Simulation summary

According to MACE-MPA-0 (machine-learned potential), TaGa in Cmmm (-1.5% [010] uniaxial strain) (remark: without LO-TO splitting) has a top zone-centre optical mode of 191 cm-1.
At the LDA level, Ti₂N₂ClBr in Pmm2 (+0.75% (001) biaxial strain) shows an atomic volume of 17 Å^3/atom.
Measurements on AuMn2 (I4/mmm) find a volume of 15.76 Å³/atom (diffraction). At the SevenNet-0 (machine-learned potential) level, AuMn₂ in I4/mmm (remark: not the ground state; doubtful: it relaxed to a cell whose proportions differ from the given one's by over 8%) shows an atomic volume of 17 Å^3/atom.
According to PBEsol+D3(BJ), KCaBi in P4/nmm has a formation enthalpy of -0.7 eV/atom.
According to AM05, SnGe3Se4 in C2/m has an atomic volume of 23 Å^3/atom.
At the LDA level, an isolated sheet of GeSnSe₄ (in-plane ε_xx = ε_yy = +2.4%) shows a mean nearest-neighbour distance of 2.592 Å, a thickness excluding van der Waals radii of 3.043 Å, a minimum distance from Sn to its nearest neighbors of 2.688 Å and a longest Sn–neighbour distance in the first coordination sphere of 2.701 Å.
Measurements on SnPbO3 (Fd-3m) find a volume of 15.39 Å³/atom (diffraction). According to GGA-PBE, SnPbO₃ in R3m has an atomic volume of 14 Å^3/atom.
When unstrained CoSn2 (I4/mcm) is measured, the volume is 18.42 Å³/atom (diffraction). At the GGA-PBEsol level, CoSn2 in I4/mcm (+1.5% biaxial strain in the (001) plane) shows an atomic volume of 18 Å^3/atom.